When MgIn2SnN4 in I-42m, tetragonal is calculated with HSE06, the calculated minimum direct energy gap is 1.31 eV.
When Ca9Cu2Zn4O14 in C2/m, monoclinic is calculated with HSE06, the V/N is 13 Å³ per atom.
When α-BaHf(PO4)2 is calculated with r2SCAN+rVV10, the V/N is 15 Å³ per atom.
When CaTiGeO5 in C2/c, monoclinic is calculated with G0W0@r2SCAN, before the exciton, the calculated G0W0 band gap without excitonic effects is 5.01 eV.
When BiGeTe3 in R-3, rhombohedral is calculated with optB86b-vdW, the density is 6.59 g/cm^3 and the energy above the lowest-energy combination of other phases is 9 meV atom⁻¹.
We ran r2SCAN+rVV10 on Zn5TeSe4 in P3m1, trigonal and found that its density is 5.43 g/cm^3, its energy above the lowest-energy combination of other phases is 24 meV atom⁻¹ and its E_coh per atom is 2.92 eV atom⁻¹.
We ran r2SCAN on AlIr2O6 in P4_2/mnm, tetragonal and found that its V/N is 10 Å³ per atom.
When Na4FeAl3O8 in P1, triclinic is calculated with r2SCAN (remark: the magnetic order is undecided), the largest atomic magnetic moment is 3.69 μB, the magnetic polarization J is 0.29 T and the energy of the lowest non-ferromagnetic order relative to the ferromagnetic state is 0.0 meV per magnetic atom.
When Bi2NiO6 in P4_2/mnm, tetragonal is calculated with a test of r2SCAN+U's magnetic order (no splitting calculated) (remark: not an altermagnet), the HSE06 mean altermagnetic band splitting is 0.000 eV.
We ran AFQMC on cohesion (against r2SCAN+rVV10) on magnesium germanium diarsenide (MgGeAs2) in I-42d, tetragonal and found that its AFQMC correction to E_coh is -0.13 eV atom⁻¹.
We ran r2SCAN on the (01-18) surface of Y4Cd3In in R-3m and found that its specific surface energy is 1.1 J m-2.
When CaZn2P2 in P-3m1, trigonal is calculated with HSE06, the calculated minimum direct energy gap is 1.94 eV.
We ran PBE0 on petedunnite (CaZnSi2O6) in C2/c and found that its V/N is 11 Å³ per atom. Experimentally, it has a volume of 11.18 Å³/atom (diffraction).
We ran r2SCAN on a (110)-oriented Co9Si4B2 surface in I-42m, tetragonal and found that its work function Φ is 5.0 eV.
When L11 NiCu is calculated with r2SCAN, the V/N is 11 Å³ per atom.
When CoAlGe in Pnma, orthorhombic is calculated with r2SCAN (remark: the magnetic order is undecided), the largest atomic magnetic moment is 0.11 μB, the magnetic polarization J is 0.03 T, the magnitude of the spin polarisation of the Fermi-level density of states is 6 % and the energy of the lowest non-ferromagnetic order relative to the ferromagnetic state is 1 meV per magnetic atom.
When R-12 (CCl2F2) in Fdd2, orthorhombic is calculated with HSE06, the calculated minimum direct energy gap is 7.27 eV.
We ran r2SCAN on the (021) surface of Ag3P11 in Cm (remark: may be polar) and found that its specific surface energy is 0.5 J m-2.
We ran r2SCAN on BaSbO3 in Fm-3m, cubic and found that its net spin moment is 0.0 μ_B/atom.
We ran r2SCAN on Ba4SrO5 in R-3m, rhombohedral and found that its formation energy per atom is -2.8 eV atom⁻¹.
When MnOs in P-6m2 is calculated with r2SCAN, the net spin moment is 0.0 μ_B/atom.
We ran r2SCAN on La2NiGa in Amm2, orthorhombic and found that its bulk modulus is 40 GPa.
We ran r2SCAN on MnFeB2 in Amm2 and found that its largest atomic magnetic moment is 2.47 μB, its magnetic polarization J is 1.55 T, its magnitude of the spin polarisation of the Fermi-level density of states is 19 % and its energy of the lowest non-ferromagnetic order relative to the ferromagnetic state is 43 meV per magnetic atom. Experiment gives MnFeB2 (alloy, Pnma) a saturation moment per atom of 0.6816 μB (magnetometry).
When Cu2MgGeTe4 in I-42m, tetragonal is calculated with r2SCAN, the net spin moment is 0.0 μ_B/atom.